Simulation summary

Formula & Symmetry & Theory & Compression modulus [GPa] & experiment \\
\hline
Sn$_2$PtLa & Immm & r²SCAN+rVV10 & 98 & - \\
GaNaK$_2$As$_2$ & Ibam & r²SCAN+rVV10 & 26 & - \\
Li$_2$SiOS$_2$ & Cmc2$_1$ & r²SCAN & 31 & - \\
Pd$_3$K$_2$Se$_4$ & Fddd & r²SCAN & 24 & - \\
Sn$_2$ZnMgO$_6$ & R3 & r²SCAN & 186 & - \\
SnLiSbSe$_3$ & P2$_1$/c & r²SCAN+rVV10 & 28 & - \\
CuBaS$_3$ & P2$_1$/c & r²SCAN & 43 & - \\
germanium monotelluride (GeTe) & Cmcm & r²SCAN+D4 & 25 & GeTe (R3m): bulk modulus = 36.7 GPa (resonant ultrasound spectroscopy at room temperature) \\
PdAg$_2$F$_4$ & I4/mmm & r²SCAN & 48 & - \\
Hg$_2$CaBa & Fm$\bar{3}$m & r²SCAN & 32 & - \\
LiTi2Ir3 & P-3m1 & r²SCAN & 223 & - \\
ThCeN$_2$ & R$\bar{3}$m & r²SCAN+rVV10 & 138 & - \\
Pd$_{13}$Li$_2$ & P$\bar{1}$ & r²SCAN & 152 & - \\
AlRu$_5$Sc$_2$Si$_2$ & P4/mbm & r²SCAN & 197 & - \\
Al$_3$Ni$_{12}$Mg & P4/mmm & r²SCAN & 187 & - \\
Tb5Ni2Bi & I4/mcm & r²SCAN & 63 & - \\